First-principles data

## scheelite-type barium molybdate (001) surface (space group I41/a), 12.6 Å film
HISS results
remark: doubtful: it includes the strain energy of another functional's geometry
surface energy γ: 0.39 J m⁻²

## BaSrGe3 (space group Cmcm), (001) surface, 10.5 Å film
optB88-vdW results
remark: doubtful: it includes the strain energy of another functional's geometry
surface energy γ: 0.65 J m⁻²

## trigonal LaScNi2Sn2 (10-10) surface (space group P-3m1), 3.8 Å film
r2SCAN+SOC results
near-Fermi-level density of states (DOS, window half-width ≈ 0.2 eV): 1.368 states/eV per atom

## Ag3AsS4 (space group I-42m)
PBEsol results
remark: doubtful: the gap is so narrow that the bands may be inverted
directionally averaged hole effective mass (harmonic mean): 0.138 m_e

## cubic Rb2NbCl6 (space group Fm-3m), neutral Nb self-interstitial, 36-atom cell, from the pure elements
r2SCAN+SOC results
remark: doubtful: it includes the strain energy of another functional's geometry
defect formation energy: 2.58 eV

## Hf3Zr2C5 (space group I4/mmm)
PBEsol results
near-Fermi-level density of states (DOS, window half-width ≈ 0.2 eV): 0.141 states/eV per atom
GH: 182.1 GPa
Hill Young's modulus EH: 437.5 GPa
elastic tensor component C11: 479.2 GPa
elastic tensor component C12: 146.5 GPa
elastic tensor component C13: 105.5 GPa

## tetragonal V5Cr3 (110) surface (space group P4/mmm), 6.1 Å film
HSE12s results
work function Φ: 4.88 eV

## hexagonal TaW2 (space group P63/mmc)
LDA (VWN) results
near-Fermi-level density of states (DOS, window half-width ≈ 0.4 eV): 0.874 states/eV per atom

## rhombohedral AuSb (11-20) surface (space group R-3m), 6.1 Å film
PBEsol results
near-Fermi-level density of states (DOS, window half-width ≈ 0.2 eV): 0.590 states/eV per atom

## tetragonal ScAgCr2O8 (space group I-4m2), neutral vacant Cr site (site 1 of 2), 36-atom cell
HSE06 results
computed width of the largest electronic gap close to EF: 1.784 eV
computed HOMO-LUMO gap: 1.784 eV
net spin magnetisation per cell: 4 μ_B
maximum spin magnetic moment on a single atom: 0.629 μ_B

## rhombohedral NbCo3 (space group R-3m)
PBEsol results
near-Fermi-level density of states (DOS, window half-width ≈ 0.4 eV): 1.092 states/eV per atom
GH: 136.5 GPa
Hill Young's modulus EH: 349.3 GPa
elastic tensor component C11: 454.1 GPa
elastic tensor component C12: 177.2 GPa
elastic tensor component C13: 154.8 GPa

## cubic lithium orthoniobate (space group I-43m), Ni atom occupying a Li lattice site, 1 in 12
r2SCAN results
energy of substitution: 3.89 eV

## tetragonal Hf4Bi7Sb (space group I-42m)
OFR2 results
average volume per atom: 25.9 A^3/atom

## Pd2SeS3 (space group Pc), sheet, 1 layer
rVV10 results
cleavage energy Ecl: 0.53 J m⁻²

## tetragonal HfTa2MoC4 (space group I-4m2), Sn atom occupying a Ta lattice site (site 1 of 2), 6.25% Sn
r2SCAN results
cell length a: 4.497 Å
unit cell dimension c: 8.955 Å
mean dopant-site bond length (CN = 6): 2.278 Å
ΔV_atom/V_atom: 0.877 %

## MoAl, (100)-oriented film, about 8 Å thick, with Ti for the outermost Al
v2-sregTM results
near-Fermi-level density of states (DOS, window half-width ≈ 0.2 eV): 0.810 states/eV per atom

## monoclinic MnFe4PtNi2 (space group Cm)
PBEsol results
remark: without LO-TO splitting
highest-frequency Γ mode without LO–TO splitting: 305 cm⁻¹

## orthorhombic NbPtSi (010) surface (space group Pnma), 7.6 Å film
PBEsol results
computed band gap: 0.00 eV

## tetragonal indium bismuthide (space group P4/nmm)
SevenNet-l3i5 (machine-learned potential) results
average volume per atom: 31.4 A^3/atom
lab value: volume = 29.88 Å³/atom (diffraction)

## NbS (space group P-3m1), Li substituting for Nb, 1 in 18
PBEsol results
near-Fermi-level density of states (DOS, window half-width ≈ 0.4 eV): 0.556 states/eV per atom

## hexagonal magnesium oxide (11-20) surface (space group P63mc), 6.5 Å film
TM results
ionization potential (IP): 5.62 eV
lab value: MgO (Fm-3m): ionisation energy = 9.1 eV (UPS)

## tetragonal Pd15AgSn4 (space group P4/mmm)
EV93 results
near-Fermi-level density of states (DOS, window half-width ≈ 0.4 eV): 0.633 states/eV per atom

## hexagonal TiTaAl (space group P63/mmc)
PBEsol results
lowest optical phonon frequency at Γ (imaginary shown as negative): 117.8 cm⁻¹

## tetragonal CaRh2GaGe (space group P4/nmm)
r2SCAN results
average volume per atom: 17.8 A^3/atom

## trigonal Sn3Ge2S2Se8 (space group P-3m1), Cl atom occupying a S lattice site, 1 in 6
rVV10 results
energy of substitution: -0.59 eV

## tetragonal AgNi5Se8 (space group I-4m2), neutral Se-on-Ni antisite defect (4-fold site), 28-atom cell
r2SCAN+rVV10 results
near-Fermi-level density of states (DOS, window half-width ≈ 0.4 eV): 0.550 states/eV per atom

## orthorhombic Hf2AlSi2 (100) surface (space group Immm), 9.6 Å film
r2SCAN+rVV10+SOC results
near-Fermi-level density of states (DOS, window half-width ≈ 0.2 eV): 0.464 states/eV per atom

## orthorhombic TaNbW6 (010) surface (space group Imm2), 11.2 Å film
PBEsol results
near-Fermi-level density of states (DOS, window half-width ≈ 0.2 eV): 0.609 states/eV per atom

## tetragonal Sc2FeAu (space group P4/mmm), neutral Sc-on-Fe antisite defect, 32-atom cell
HSE06 results
near-Fermi-level density of states (DOS, window half-width ≈ 0.4 eV): 0.401 states/eV per atom

## γ-manganese dioxide (001) surface (space group C2/m), 15.0 Å film
HSE06 results
remark: not the ground state
mean nearest-neighbour distance: 1.853 Å
film thickness (nucleus to nucleus): 15.07 Å
min. internuclear distance: 1.801 Å

## orthorhombic NbCoSi (space group Pnma)
r2SCAN+rVV10 results
computed band gap: 0.00 eV

## trigonal Ti5NbC3N3 (space group P3m1), F atom occupying a N lattice site (site 3 of 3), 1 in 12
r2SCAN results
cell length a: 3.051 Å
unit cell dimension c: 15.03 Å
mean dopant-site bond length (CN = 6): 2.303 Å
ΔV_atom/V_atom: 0.846 %